Calculated properties

3C-SiC (F-43m), +2% biaxial strain in the (001) plane; PET-OMat-S (machine-learned potential); lowest optical phonon at the zone centre (negative if imaginary) 748.5 cm⁻¹
orthorhombic LiBiTeO₆ (Imma, orthorhombic); PET-OMat-S+D3(BJ) (machine-learned potential); volume 15.8 Å³ per atom
orthorhombic nickel monogermanide, (001) plane strained biaxially by +0.75%; DFT (PBE); volume 13.8 Å³ per atom [measured: unstrained NiGe (Pnma): volume = 13.40 Å³/atom (diffraction)]
HgMg3S3Se (P3m1); DFT (PBEsol); mean electron effective mass 0.17 electron masses